First-principles data

Experiment gives bulk ScAu2Al (Fm-3m) a band gap of 0 eV (a metal, no gap). hybrid DFT (HSE06) predicts that the (1 1 0) face of Heusler ScAu2Al (4.6 Å film) has a calculated bandgap energy of 0.0 eV.

hybrid DFT (HSE06) gives the (1 1 0) face of Sc5FeZn4 (P4/mmm) (6.8 Å film) a calculated bandgap energy of 0.0 eV.

hybrid DFT (HSE06) predicts that the (1 1 0) face of Ti2VSn (P4/mmm) (4.7 Å film) has a calculated bandgap energy of 0.0 eV.

hybrid DFT (HSE06) gives Y4Ni2Ru2Ga (Cm) a calculated bandgap energy of 0.0 eV.

HSE03 gives the (0 0 1) face of TiTaMo2 (Cmcm) (9.0 Å film) a calculated bandgap energy of 0.0 eV.

hybrid DFT (HSE06) predicts that a (100) film of Fe4Pd4Ni5 (about 9 Å thick (on the ordered crystal's own axes), with Co for the outermost Fe) has a calculated bandgap energy of 0.0 eV.

hybrid DFT (HSE06) gives the (11-20) surface of Pb3SnO6 (R-3) (8.9 Å film) (remark: doubtful: the cells may differ in a second way, such as a distortion that only some of them made, so their differences needn't come from the stated change) a calculated bandgap energy of 2.1 eV.

PBEsol+DMFT gives La4RuIr (Cmmm) a calculated bandgap energy of 0.0 eV.

HISS predicts that the (10-10) face of VIrGa (P-62m) (18.6 Å film) has a calculated bandgap energy of 0.0 eV.

DFT (PBEsol) predicts that the (10-10) face of BaLa2Se3 (P-3m1) (7.5 Å film) has a calculated bandgap energy of 0.0 eV.

evGW0@r²SCAN gives the (1 0 0) face of K2SnBr4 (C2/m) (6.2 Å film) a calculated bandgap energy of 5.4 eV.

DFT-LDA gives the (0 0 1) face of MnGaSn (I4/mmm) (18.3 Å film) a calculated bandgap energy of 0.0 eV.

HSEsol gives the (0001) face of La2Pd6B (R-3m) (15.4 Å film) a calculated bandgap energy of 0.0 eV.

hybrid DFT (HSE06) predicts that ordered InP0.8Sb0.2 (I-4) has a calculated bandgap energy of 1.1 eV.

PBEsol+DMFT predicts that Ti5Zn4Al (P4/mmm) has a calculated bandgap energy of 0.0 eV.

DFT (r2SCAN) predicts that the (11-20) face of Sc2PBi (R3m) (3.7 Å film) has a calculated bandgap energy of 0.0 eV.